C3H8N4O2S (P21/c): theory against experiment

Volume
- calculated, r2SCAN+rVV10: 9.75 Å³/atom
- experiment: 10.12 Å³/atom (100 K, diffraction)